- Na2CdO2 (P21/c): HSE formation energy -1.18 eV per atom
- yttrium platinum silicide (YPt2Si2) (I4/mmm), no spin: r²SCAN cell volume per atom 17.6 Å³/atom
- Li-Bi compound Li3Bi (R-3m): r²SCAN cell volume per atom 19.4 Å³/atom
- iron gallium molybdenum oxide (Fe2GaMoO6) (R3): r²SCAN+U crystal density 5.89 g/cc
- sodium vanadium nitride (NaVN2) (P41212): GGA-PBE magnetic moment per atom 0.00 μB/atom
- Fe2BaAsP (I4mm): r²SCAN formation energy -0.74 eV per atom
- Ce-Mg-Zr compound CeMg8Zr (P-6m2): GGA-PBE cell volume per atom 23.2 Å³/atom
- monoclinic GaTlS2: DD-RSH-CAM with spin-orbit coupling offset of the lowest direct gap above the band gap calculated with DD-RSH-CAM 0.08 eV
- thorium arsenide (ThAs) (Fm-3m): GGA-PBEsol cell volume per atom 26.3 Å³/atom [expt.: volume = 26.62 Å³/atom (diffraction)]
- BaNi2V2O8 (R-3): r²SCAN crystal density 4.92 g/cc, cohesive energy Ec 5.72 eV per atom
- KOH·2H2O (I4mm): r²SCAN+rVV10 magnetic moment per atom 0.00 μB/atom
- LiKSiF6 (F-43m): GGA-PBE magnetic moment per atom 0.00 μB/atom
- barium lanthanum manganese sulfide (BaLa2MnS5) (I4/mcm): r²SCAN energy of the FM state above the lowest magnetic order (collinear or noncollinear) 25 meV per magnetic atom
- C54 TiGe2: r²SCAN magnetic moment per atom 0.00 μB/atom
- GdOCl (R-3m): r²SCAN+rVV10 crystal density 5.82 g/cc, energy above the lowest-energy combination of other phases 44 meV atom⁻¹, cohesive energy Ec 6.24 eV per atom
- silver lutetium telluride (AgLuTe2) (R3m): HSE magnetic moment per atom 0.00 μB/atom
- ytterbium magnesium oxide (YbMgO2) (R-3m): LDA magnetic moment per atom 0.00 μB/atom
- La2Cd3Pb3 (Pmmm): r²SCAN cell volume per atom 28.0 Å³/atom
- barium manganese uranium oxide (Ba2MnUO6) (Fm-3m), transition: Curie: r²SCAN+U fit to orders Curie-Weiss temperature from energy mapping 56 K, magnon bandwidth W from a fit to the energies of magnetic configurations 11 meV [expt.: Curie-Weiss temperature = -5 K ((NH4)3FeF6 type, fit from 77 to 1200 K, magnetic susceptibility)]
- ZrSc2As2Se2 (C2/m): r²SCAN+rVV10 crystal density 5.04 g/cc, cohesive energy Ec 5.25 eV per atom, electronic density of states at the Fermi level N(EF) 0.208 per eV per atom
- Ru2FeGa (P4/mmm): r²SCAN magnetic moment per atom 0.00 μB/atom
- palladium iridium antimonide (Pd2IrSb) (Fm-3m): r²SCAN cell volume per atom 16.2 Å³/atom
- potassium magnesium hydride (K2MgH4) (I4/mmm): r²SCAN formation energy -0.35 eV per atom
- titanium hydride (Ti4H3) (I41/amd): r²SCAN magnetic moment per atom 0.00 μB/atom